DFT results

Calculations on orthorhombic VAlBO4 (Pnma) with the spin-polarised Bethe-Salpeter equation (on G0W0's levels from HSE06) yield a lowest d-d exciton energy (BSE) of 1.03 eV.
With r²SCAN+rVV10, we obtain for CoBi3 (P-3m1) a ΔEf of 0.12 eV/atom.
Calculations on MoMn3Ga2C2 (P3m1) with r²SCAN (remark: the magnetic order is undecided) yield a maximum local magnetic moment of 2.39 Bohr magnetons, a saturation magnetisation μ_0M_s of 0.00 T, an abs(P(EF)) of 0.00 % and an E(lowest non-FM order) − E(FM) of -14 meV per magnetic atom.
Calculations on Fe4Mo3O14 (I-42m) with r²SCANh yield a ΔEf of -1.89 eV/atom.
With r²SCAN, we obtain for the (111) surface plane of fluorite-type mercuric fluoride an E_vac − E_VBM of 8.14 eV.
Calculations on monoclinic FeAsTe (P21/c) (element: Te) with r²SCAN yield an average screening-induced shift of the tellurium 3d5/2 level of 0.47 eV.
Calculations on LiSc2O3 (Cmcm) with r²SCAN yield a ρ of 3.92 g/cm3, a decomposition energy (negative if stable) of 24 meV/atom, an atomization energy per atom of 6.24 eV/atom and a total DOS at the Fermi energy of 0.17 per eV per atom.
Calculations on T2-Al2MgC2 with HSE06 yield a calculated energy band gap of 2.49 eV.
Calculations on monoclinic Bi2Ge2S5 (Pc) with r²SCAN+rVV10 yield a ρ of 5.65 g/cm3, a decomposition energy (negative if stable) of 9 meV/atom and an atomization energy per atom of 3.55 eV/atom.
With r²SCAN+rVV10, we obtain for trigonal Nb2Cu3N3S (P3m1) a V/N of 13.2 A^3/atom.
Calculations on monoclinic ReHgO3 (P21/m) with r²SCAN+rVV10 yield a V/N of 17.6 A^3/atom.
Calculations on tetragonal TiFeLa2PN3 (P4/nmm) with r²SCAN yield a V/N of 15.5 A^3/atom.
Calculations on monoclinic Mg2P2O6·10H2O (Cm) with HSE06 yield a calculated direct band gap of 6.15 eV.
Calculations on tetragonal Al2Ni3Mn (P4/mmm) with r²SCAN yield a B0 of 167 GPa.
Calculations on the (01-15) surface plane of rhombohedral Sn2MgSb2 (R-3m) with r²SCAN+rVV10 yield a surface formation energy of 0.48 J/m².
Calculations on BaCu2O3 (Fdd2) with r²SCAN yield a ΔEf of -1.39 eV/atom.
With LDA, we obtain for Co6Ni3In14 (C222) (remark: the magnetic order is undecided) a net magnetic moment μ of 0.00 μ_B/atom.
Calculations on Al2NbVTe6 (P3m1) with r²SCAN+rVV10 yield a V/N of 28.8 A^3/atom.
With PBEsol, we obtain for the (100) surface plane of monoclinic AuBiCeSrO6 (Pm) (remark: may be polar) a surface formation energy of 0.78 J/m².
With r²SCAN with spin-orbit coupling in second variation, we obtain for beta-iron monoboride (Pnma) an orbital magnetic moment of the most magnetic atom (r2SCAN) of 0.028 Bohr magnetons.
With vdW-DF-cx, we obtain for monoclinic KSbTeSe (P21/c) a calculated direct band gap of 0.81 eV.
Calculations on orthorhombic MoZn2YO6 (Pca21) with r²SCAN (remark: the magnetic order is undecided) yield a net magnetic moment μ of 0.04 μ_B/atom.
With r²SCAN, we obtain for rhombohedral ordered Ta0.25Nb0.75C (R-3m) a net magnetic moment μ of 0.00 μ_B/atom.
Calculations on Lu4Co4Tl3Ga (Pmm2) with PBEsol yield a B0 of 85 GPa.
With r²SCAN+rVV10, we obtain for CoGaSb2 (P1) a ΔEf of -0.08 eV/atom.
Calculations on rhombohedral yttrium scandate (YScO3) (R3c) with r²SCAN yield a B0 of 157 GPa.
Calculations on hexagonal GaMn3Zr2 (P63/mmc) (double counting: fixed, bands: r2scan, kelvin: 600) with r²SCAN+DMFT at 600 K with a fixed double counting yield a magnetic-ion character at the poorer band edge in DMFT, set to 0 if gapless or if a wide band determines the gap of 0.00 %.
Calculations on orthorhombic Ti3SiO6 (P212121) with r²SCAN+U yield a maximum local magnetic moment of 0.98 Bohr magnetons and a saturation magnetisation μ_0M_s of 0.00 T.
Calculations on CaMg15Si8 (F-43m) (temperature: 300, doping: 20) with scattering in proportion to the density of states in r²SCAN yield a Seebeck coefficient at 300 K and an electron concentration of 10²⁰ cm⁻³ with a scattering rate proportional to the density of states of -60 μV K⁻¹ and a thermopower at p = 10²⁰ cm⁻³ and T = 300 K with a scattering rate proportional to the density of states of 172 μV K⁻¹.
Calculations on tetragonal Co9LaSi4 (I4/mcm) with PBEsol yield a calculated energy band gap of 0.00 eV. When it is measured, the band gap is 0 eV (a metal, no gap).
Calculations on orthorhombic Pd2Ca2O5 (Pmc21) with r²SCAN yield a ρ of 5.56 g/cm3, a decomposition energy (negative if stable) of 85 meV/atom and an atomization energy per atom of 4.69 eV/atom.
With r²SCAN, we obtain for In2WO5 (P21/c) a V/N of 14.0 A^3/atom.